{"compound": "Au₂ClBr", "space_group": "#109", "system": "biaxially strained by -3.6% in the (001) plane", "method": "PBE0@PBE", "calculated lowest direct band-gap energy E_dir [eV]": 3.499}
{"compound": "NbPCl", "space_group": "#187", "system": "P = 6 GPa", "method": "vdW-DF-C09", "mean density of states in a window of roughly ±0.4 eV centred on E_F [states/eV per atom]": 0.598}
{"compound": "BiWI", "space_group": "#187", "method": "DFT-LDA", "mean density of states in a window of roughly ±0.2 eV centred on E_F [states/eV per atom]": 0.971}
{"compound": "CaKCO₃F", "space_group": "#187", "system": "biaxially strained by -2.4% in the (0001) plane", "method": "WC", "ΔE vs. the undeformed cell [meV/atom]": 7.358, "mean biaxial stress (tension positive) [GPa]": -3.629}
{"compound": "GaAl3N4", "space_group": "Cm", "system": "-0.5% biaxial strain in the (001) plane", "method": "DFT (PBE)", "calculated band gap E_g [eV]": 3.62, "measured": "Al0.75Ga0.25N (alloy, wurtzite, P63mc): band gap = 5.25 eV (film, 300 K, deep-UV photoluminescence)"}
{"compound": "SnMn", "space_group": "#123", "method": "DFT (PBEsol)", "mean density of states in a window of roughly ±0.2 eV centred on E_F [states/eV per atom]": 0.756, "mean magnitude of the group velocity on the Fermi surface [10⁵ m/s]": 4.851, "spin polarization near E_F [%]": -24.83, "highest spin moment of any atom [Bohr magnetons]": 3.240}
{"compound": "SnGe", "space_group": "#166", "system": "+1.5% uniaxial strain parallel to [112̄0]", "method": "DFT (PBE)", "mean lateral strain ε_lat [%]": -0.365}
{"compound": "PdNi₂TaTi₂Ge₃", "space_group": "#38", "system": "biaxially strained by -0.75% in the (001) plane", "method": "SevenNet-l3i5 (machine-learned potential)", "volume per atom [Å^3/atom]": 14.5}